* Au$_{2}$CaBaSi$_{2}$ (Pmm2): PET-OMAD-S (machine-learned potential) shear modulus (VRH average) 26.20 GPa, Hill-averaged Young's modulus 69.07 GPa
* diamond cubic Si (Fd$\bar{3}$m): LDA volume 19.8 Å3/atom [experimental value: volume = 20.02 Å³/atom (diffraction)]